Simulation summary

ZnBe2Se3 (zinc beryllium selenide) [No. 144] was studied in r2SCAN+rVV10, where its density equals 4.74 g/cm³, its energy above competing phases equals 14 meV/atom and its cohesive energy equals 3.82 eV/atom.

VMn2Co3B3 (vanadium manganese cobalt boride) [No. 51] was studied in r2SCAN, where its largest atomic moment equals 2.81 μB, its magnetisation equals 1.25 T, its size of the spin polarisation at Fermi level equals 62 % and its lead of parallel spins over the best other order equals 58.1 meV per magnetic atom.

Zr3MoN5 [P2/m] was studied in r2SCAN, where its formation energy equals -1.5 eV/atom.

Within r2SCAN+rVV10, V3Se5 [P-1] is found to have a density of 5.68 g/cm³.

Within r2SCAN, K3BaNb2Mo2O12 [Fdd2] is found to have a formation energy of -2.6 eV/atom.

Experimentally, LiFeP2O7 (P21) has an optical gap of 2.58 eV (single crystal, absorption edge in optical transmission). Within r2SCAN+U, lithium iron(III) pyrophosphate (LiFeP2O7) [No. 2] is found to have a calculated band gap of 2.3 eV.

GaSb3O6 [P21/c] was studied in r2SCAN+rVV10, where its magnetic moment equals 0.0 μB/atom.

calcium scandium silicate garnet was studied in r2SCAN, where its formation energy equals -3.5 eV/atom.